Calculated properties

- Ba3Hg8Sn3 in Immm, (123) surface: DFT-r2SCAN (remark: on (123), N next to Ba and Hg, H to Ba and Sn) DFT-r2SCAN energy of side-by-side NH3 dissociation products 0.09 eV
- AlSiCN in P3m1, (11-20) surface: the study of adsorption in HSE06+D4 (starting from r2SCAN's structures) ΔE_ads of H (HSE06-D4) -0.71 eV
- Y2PtGe(012) slab in P21/m: DFT-PBEsol surface energy σ 1.15 J m⁻²
- Sc5Ti3N8 in R-3m: DFT-r2SCAN ΔH_f -2.09 eV atom⁻¹
- W2CuAl5 in P-4m2: DFT-r2SCAN volume per atom 14.3 Å3/atom
- KGeIO6 in P312: DFT-r2SCAN ρ_calc 4.21 g/cc, E_compound − E_competing phases -8 meV atom⁻¹, cohesion energy 3.72 eV atom⁻¹
- Ag8Os(BC2N2)(BC4N4)7(CN)N in P1: DFT-HSE06 theoretical energy gap 2.42 eV
- Zr3InN in Cmcm: DFT (LDA) ρ_calc 7.58 g/cc, E_compound − E_competing phases -29 meV atom⁻¹, electronic density of states at the Fermi level N(E_F) 0.59 per eV per atom
- Ti2Si3(112) slab in Pmmn: RPBE (remark: on (112), next to Ti) DFT-RPBE H2 dissociation barrier starting from the gas-phase molecule 0.27 eV, RPBE activation energy for H2* dissociation 0.49 eV, transition-state energy E_TS for dissociative adsorption of H2 with the RPBE functional 0.27 eV
- NbSe4 in P4/mcc: r2SCAN+rVV10 K_0 60 GPa
- CdIn2GeAs4 in I-42m: HSE06+D3 theoretical lowest direct bandgap 0.65 eV, theoretical band gap including spin-orbit coupling 0.56 eV, ρ_calc 5.76 g/cc, E_compound − E_competing phases 6 meV atom⁻¹
- Zr2N2S in P63/mmc: DFT-HSE06 theoretical lowest direct bandgap 2.63 eV
- Nb7InGa24(110) slab in P4/mmm: DFT-r2SCAN surface energy σ 1.03 J m⁻²
- Sc4C3 in Pm-3m: r2SCAN+rVV10 theoretical energy gap 0.00 eV
- SmNi2Zn9 in I41/amd: DFT-r2SCAN (remark: 4f levels left out) theoretical energy gap 0.00 eV
- STO in R3m: the study of doping limits (r2SCAN, against HSE06's band edges) E_F − E_V at the p-type doping limit 1.09 eV
- alpha-manganese molybdate in C2/m: r2SCAN+U+rVV10 max. atomic moment 4.15 Bohr magnetons, saturation magnetic polarisation J_s 0.00 T, min(E_non-FM) − E_FM -5 meV per magnetic atom
- CeSiO(130) slab in Cmcm: DFT-r2SCAN surface energy σ 0.62 J m⁻²
- V6PdGa(201) slab in Pm-3: DFT-r2SCAN vacuum work function 4.28 eV
- Er4AlS2(130) slab in Cmcm: DFT-r2SCAN vacuum work function 3.26 eV
- KLiS in P4/nmm: r2SCAN+rVV10 ρ_calc 2.04 g/cc, E_compound − E_competing phases -51 meV atom⁻¹, cohesion energy 3.32 eV atom⁻¹
- Y4AgTe in P21/m: r2SCAN+rVV10 K_0 59 GPa
- CrIrO4 in I41md: DFT-r2SCAN ΔH_f -1.57 eV atom⁻¹
- Mg8Al in I4/mmm: r2SCAN+rVV10 rigidity modulus 26 GPa, E-modulus 64 GPa
- Na4MgSi2Se6 in C2: r2SCAN's bands and phonons, by Fröhlich's formula Fröhlich coupling constant α of the more strongly coupled carrier (r2SCAN phonons) 3.4
- MgB2C2 in Cmce: r2SCAN+rVV10 rigidity modulus 113 GPa, E-modulus 276 GPa
- BaGe2O5 in Cmce: r2SCAN+rVV10 Wulff shape elongation 1.143, ECS flatness 1.84, fraction of the Wulff shape covered by the predominant {hkl} family 46 %, Wulff-averaged surface energy 0.88 J m⁻², formation energy of a 5 nm nanoparticle -2.222 eV atom⁻¹, ECS sphericity 0.84
- PdCuZn3(001) slab in Pnma: DFT-r2SCAN surface energy σ 1.39 J m⁻²
- Ba3O2 in I41md: DFT-r2SCAN rigidity modulus 7 GPa, E-modulus 19 GPa
- Ag4HgGe2S7 in Cc: DFT-r2SCAN volume per atom 22.7 Å3/atom; vs measured: volume = 22.32 Å³/atom (diffraction)
- Pb7CdTi8O24 in Pm-3m: DFT-HSE06 ΔH_f -2.31 eV atom⁻¹
- Ni2ZrGe in P63/mmc: DFT-r2SCAN theoretical energy gap 0.00 eV